Simulation summary

Q: What does PBEsol give for the point defect Ge(Al) (next to 6 Al and 6 Ti) in tetragonal Ti2RuAl3 (I-4m2) (x_Ge = 8.33%)?
A: The density of states within about 0.4 eV of the Fermi level is 0.543 states/eV per atom.

Task: estimate the LDA result for monoclinic HfSnTe2S2 (P2/m).
Answer: density of states within about 0.4 eV of the Fermi level 0.305 states/eV per atom

Q: What does PBEsol give for L10 MnGa (P4/mmm)?
A: The density of states within about 0.2 eV of the Fermi level is 0.462 states/eV per atom, the mean Fermi velocity is 5.264 10⁵ m/s, the spin polarisation near the Fermi level is -26.40 % and the largest spin moment on one atom is 2.374 μB.

Q: What does HSE03 give for the point defect Te(Br) in a sheet of Sc2F3Br3 (1-in-12 replacement) (remark: doubtful)?
A: The ionization energy is 5.8 eV.

Q: What does optB88-vdW give for a 2D slab of trigonal Ti3SnS8 (P-3m1) (2L) (remark: doubtful)?
A: The density of states within about 0.2 eV of the Fermi level is 0.085 states/eV per atom.

Task: estimate the PBE result for orthorhombic HfTa2C3(001) surface (Immm) (19.2 Å thick layer).
Answer: density of states within about 0.2 eV of the Fermi level 0.282 states/eV per atom

Q: What does vdW-DF-C09 give for monoclinic NiAu(001) surface (C2/m) (8.6 Å thick layer) (remark: doubtful: it includes the strain energy of another functional's geometry)?
A: The surface energy is 2.1 J/m2.

Task: estimate the PBE result for hexagonal BaPtSb(11-20) surface (P-6m2) (6.8 Å thick layer).
Answer: density of states within about 0.2 eV of the Fermi level 0.939 states/eV per atom

Q: What does PBEsol give for rhombohedral Ge2SnN4 (R3m) (remark: doubtful)?
A: The mean electronic relative permittivity is 7.671 and the long-wavelength refractive index (mean over directions) is 2.770.

Q: What does r2SCAN give for cubic niobium monoxide(110) surface (Pm-3m) (6.9 Å thick layer)?
A: The work function is 3.0 eV.

Task: estimate the PET-MAD-S 1.6 (machine-learned potential) result for trigonal AuGaTe2(11-20) surface (P3m1) (4.4 Å thick layer).
Answer: surface energy 0.1 J/m2

Task: estimate the WC result for the point defect H(i) (q = 0) in trigonal Hg3Zn3SeTe5 (P3m1) (supercell size: 36 atoms, reference: pure elements) (remark: doubtful: it includes the strain energy of another functional's geometry).
Answer: defect formation energy 1.4 eV

Task: estimate the PBE0 result for rhombohedral Si6C5Ge (R3).
Answer: computed widest gap near the Fermi level 2.966 eV and computed gap between filled and empty levels 2.966 eV

Q: What does LDA give for a 2D slab of rhombohedral BiSbSeTe2 (R3m) (2L)?
A: The cleavage energy is 0.4 J/m2.

Task: estimate the PBE+D3(BJ) result for hexagonal ordered Sn0.5Si0.5C (P63mc).
Answer: computed smallest direct gap 2.074 eV

Q: What does PBE give for KNa2AuO2 (Pnnm)?
A: The lattice constant a is 5.544 Å, the lattice constant b is 10.29 Å and the lattice constant c is 3.973 Å.
In experiments on KNa2AuO2 (Pnnm), a = 5.472, b = 10.256, c = 4 Å (diffraction, on the paper's own axes).

Task: estimate the PBE+D3(BJ) result for monoclinic HfNbSe4 (P2/m).
Answer: mean spacing of the layers 6.060 Å

Q: What does LDA give for the point defect Si(i) (q = 0) in rhombohedral ordered Si0.5Ge0.5 (R3m) (+0.5% biaxial strain in the (0001) plane (cubic {111}), 32-atom supercell, Si-rich conditions) (remark: doubtful: it includes the strain energy of another functional's geometry)?
A: The defect formation energy is 3.5 eV.

Q: What does PBEsol give for rhombohedral yttrium orthoaluminate(11-20) surface (R-3c) (7.9 Å thick layer)?
A: The electron affinity is 2.5 eV.

Task: estimate the PET-OMAD-S+D3(BJ) (machine-learned potential) result for a sheet of InGaS2 (R3m) (2 layers).
Answer: cleavage energy 0.5 J/m2

Task: estimate the PET-MAD-S 1.6 (machine-learned potential) result for monoclinic ordered CaHf0.5Zr0.5Te3 (P21/c).
Answer: bulk modulus 44 GPa

Task: estimate the rVV10 result for the point defect Va(Hg) (q = 0) in rhombohedral ordered Hg0.5Cd0.5Se0.5Te0.5 (R3m) (supercell size: 28 atoms, reference: pure elements) (remark: doubtful: it includes the strain energy of another functional's geometry).
Answer: defect formation energy 1.8 eV

Task: estimate the PBE result for the point defect Va(Sr) (q = 0) in hexagonal SrAu2 (P6/mmm) (36 atoms per supercell).
Answer: mean outward shift of the defect site's first shell of neighbours 0.017 Å and largest shift of a host atom 0.084 Å

Task: estimate the r2SCAN result for the point defect Va(Rb) (q = 0) in K2PtCl6-type Rb2WCl6 (36 atoms per supercell) (remark: doubtful).
Answer: density of states within about 0.4 eV of the Fermi level 0.755 states/eV per atom

Q: What does PBEsol+D3 give for the (010) surface of Ga2AlPAs2 (Imm2) (17.8 Å film)?
A: The surface energy is 0.8 J/m2.

Task: estimate the PBEsol result for the point defect W(Nb) in cubic Laves phase NbCr2 (1-in-8 replacement) (remark: doubtful).
Answer: density of states within about 0.4 eV of the Fermi level 1.072 states/eV per atom

Q: What does PBE+D3(BJ) give for antiperovskite Sr3PbO (Pm-3m)?
A: The energy of formation is -1.5 eV/atom.

Task: estimate the PBE result for a (001) film of MgAg2 (about 10 Å thick ({0001} on the underlying hexagonal axes)).
Answer: work function 4.2 eV

Q: What does HSE06 give for a 2D slab of α-titanium trichloride (1L) (remark: doubtful: this k-mesh is coarse for a metal)?
A: The ionization energy is 7.0 eV.

Task: estimate the PBEsol result for the point defect La(i) (q = 0) in tetragonal LaPt2Si2 (I4/mmm) (25 atoms per supercell).
Answer: density of states within about 0.4 eV of the Fermi level 0.361 states/eV per atom

Task: estimate the LDA result for cubic palladium diselenide(100) surface (Pa-3) (12.4 Å thick layer).
Answer: work function 5.1 eV
When PdSe2 (puckered pentagonal layered, Pbca) is measured, the work function is 4.88 eV (film, 20 layers, Kelvin probe force microscopy).

Q: What does PET-MAD-S 1.6 (machine-learned potential) give for cubic ordered Nb3Al0.5Ga0.5 (Pm-3)?
A: The volume is 17 Å³/atom.